Computed values

We ran DFT-PBEsol on MgCoAu [Amm2, orthorhombic] (at 5 GPa) and found that its net moment is 0.47 μB/atom.
When LuMnCo [Imma, orthorhombic] is calculated with DFT-PBEsol (remark: not the ground state), the density is 11.29 g/cm³, the mean distance to the nearest neighbour is 2.528 Å, the lattice constant a is 4.630 Å, the lattice constant b is 5.136 Å, the lattice constant c is 7.143 Å and the mean distance from the Lu site to its 16 nearest neighbours is 2.930 Å.
When Gd4Ni13B4 [Cmmm] is calculated with PBE+U, the largest spin moment on one atom is 6.910 μB.
When LaInO₃ [R3̄c, rhombohedral] is calculated with SevenNet-0+D3(BJ) (machine-learned potential), the energy of formation is -2.60 eV/atom.
We ran DFT-HSE06 on SrZnO₂ [Pnma, orthorhombic] and found that its calculated band gap is 3.85 eV. Experiment gives SrZnO2 (Pnma) a band gap of 3.95 eV (nanostructure, optical absorption edge).
We ran PW91 on a 2D sheet of ZrAsBr (uniaxial ΔL/L0 = +2.4% along the in-plane direction orthogonal to a shortest lattice vector) and found that its calculated smallest direct gap is 1.693 eV.
We ran SevenNet-l3i5 (machine-learned potential) on Mg₃Zn₄O₇ [R3m, rhombohedral] (R3m ordering, 29% unlike pairs) (remark: without LO-TO splitting) and found that its top optical phonon is 595 cm-1.
We ran DFT-r2SCAN on Ga₂NP [P3m1, trigonal] (-0.5% (0001) biaxial strain) and found that its density of states within about 0.2 eV of the Fermi level is 0.068 states/eV per atom.
We ran DFT-PBEsol on AuNiPdSn [P3m1] (-3% biaxial strain in the (11-20) plane, other dimensions held) and found that its mean distance to the nearest neighbour is 2.461 Å, its shortest distance from Au to its first shell of neighbours is 2.459 Å and its longest distance from Au to its first shell of neighbours is 2.764 Å.
When Ge4SSe3 [Cc] is calculated with PET-MAD-S 1.6 (machine-learned potential) (remark: doubtful: it includes the strain energy of another functional's geometry), the energy of formation is -0.19 eV/atom.
We ran MACE-MPA-0 (machine-learned potential) on InBN₂ [Cm, monoclinic] (+2% [010] uniaxial strain) and found that its volume is 11.9 Å³/atom.
We ran DFT-r2SCAN on ZnIn₂S₄ [I4̄, tetragonal] and found that its density is 4.155 g/cm³, its mean distance to the nearest neighbour is 2.385 Å, its lattice constant a is 5.497 Å, its lattice constant c is 11.20 Å and its mean distance from the In site to its 4 nearest neighbours is 2.478 Å. Measurements on ZnIn2S4 ((III)a layered polytype, R3m) find a density of 4.42 g/cm³.